Q: What does LDA give for MgLaNi2Ge2 (P-3m1, No. 164)?
A: The volume is 16.9 Å³/atom.

Task: estimate the MS-PBEl result for Ta4Rh3 (P6/mmm, No. 191).
Answer: volume 16.0 Å³/atom

Q: What does vdW-DF2 give for germanium disulphide (GeS2) (Pnnm, No. 58)?
A: The volume is 25.0 Å³/atom.
In the lab, GeS2 (I-42d) shows a volume of 22.88 Å³/atom (diffraction).

Task: estimate the MS-PBEl result for W2IrRh (P4/mmm, No. 123).
Answer: volume 14.6 Å³/atom

Task: estimate the GGA-PBEsol result for ZrSe (P63/mmc, No. 194).
Answer: volume 19.3 Å³/atom

Task: estimate the r²SCAN result for BaAg2Te2 (I4/mmm, No. 139).
Answer: volume 29.5 Å³/atom

Task: estimate the HSE result for Rh3Cd2Sb (P-3m1).
Answer: volume 16.2 Å³/atom

Task: estimate the HSEsol result for chalcopyrite CuGaSe2 (I-42d) (+2.25% biaxial strain in the (110) plane).
Answer: volume 22.0 Å³/atom
As measured, unstrained CuGaSe2 (I-42d) has a volume of 21.76 Å³/atom (293 K, diffraction).

Task: estimate the BLYP result for ordered NbW0.5Mo0.5C2 (Cm, No. 8).
Answer: volume 11.5 Å³/atom

Task: estimate the LDA result for double perovskite strontium aluminum tantalate (Fm-3m, No. 225).
Answer: volume 11.4 Å³/atom

Task: estimate the WC result for CaSnS2 (P4/mmm) (remark: doubtful: the k-mesh, or the interpolation on it, may be too coarse).
Answer: volume 23.1 Å³/atom

Q: What does PET-MAD-S 1.6 (machine-learned potential) give for ordered Cd0.5Hg0.25Zn0.25Se0.75S0.25 (Pmm2, No. 25) ((001) in-plane biaxial strain of -1.2%)?
A: The volume is 26.2 Å³/atom.

Q: What does PET-OMat-S (machine-learned potential) give for PtRu3 (Pm-3m, No. 221)?
A: The volume is 14.2 Å³/atom.

Q: What does rVV10 give for germanous chloride (GeCl2) (P212121, No. 19)?
A: The volume is 27.0 Å³/atom.

Task: estimate the PET-OMat-S+D3(BJ) (machine-learned potential) result for LiPbTeF (P4/nmm) (at 6 GPa).
Answer: volume 19.3 Å³/atom

Q: What does HISS give for ordered MgS0.4Te0.6 (I-4m2, No. 119)?
A: The volume is 28.6 Å³/atom.

Q: What does SevenNet-0 (machine-learned potential) give for TlPdF3 (Pm-3m, No. 221)?
A: The volume is 16.4 Å³/atom.

Task: estimate the HSE result for CrB-type ScSi (Cmcm).
Answer: volume 18.0 Å³/atom

Task: estimate the PET-MAD-S 1.6 (machine-learned potential) result for Fr2KLaI6 (Fm-3m, No. 225).
Answer: volume 55.5 Å³/atom

Q: What does HSE give for In5NAs3Sb (R3m, No. 160) (P = 2 GPa)?
A: The volume is 26.1 Å³/atom.

Q: What does PET-OMAD-S (machine-learned potential) give for MgTiIrIn (F-43m, No. 216)?
A: The volume is 16.4 Å³/atom.

Task: estimate the vdW-DF3-opt2 result for Cu2CdGeSe3Te (Cm, No. 8) ([010] axis strained uniaxially by -1%).
Answer: volume 24.5 Å³/atom

Task: estimate the r²SCAN result for Zr2Ni2AlSb (I-42d, No. 122).
Answer: volume 18.2 Å³/atom

Task: estimate the HSE result for In7PAs6 (R3m) (-1% uniaxial strain along [11-20]).
Answer: volume 27.9 Å³/atom

Task: estimate the PET-OMat-S+D3(BJ) (machine-learned potential) result for Te4As3PI4 (P3m1, No. 156).
Answer: volume 31.1 Å³/atom

Q: What does GGA-PBEsol give for CaZn2P2 (P-3m1, No. 164)?
A: The volume is 18.6 Å³/atom.
In the lab, it shows a volume of 19.31 Å³/atom (diffraction).

Q: What does TPSS give for TaNbCN (P-6m2)?
A: The volume is 11.2 Å³/atom.

Q: What does GGA-PBEsol give for Sc2ZrNbGe2 (P-4m2, No. 115)?
A: The volume is 19.3 Å³/atom.

Q: What does GGA-PBEsol give for BaAl2B2O7 (R32, No. 155)?
A: The volume is 14.8 Å³/atom.

Task: estimate the GGA-PBEsol result for ordered Ga0.6Al0.4Bi (I-4m2, No. 119).
Answer: volume 31.9 Å³/atom

Task: estimate the HSE result for ZrTi5O6 (P-62m, No. 189).
Answer: volume 10.5 Å³/atom

Q: What does r²SCAN give for ordered In0.75Ga0.25As (P-4m2, No. 115) ((110) in-plane biaxial strain of +0.75%)?
A: The volume is 27.2 Å³/atom.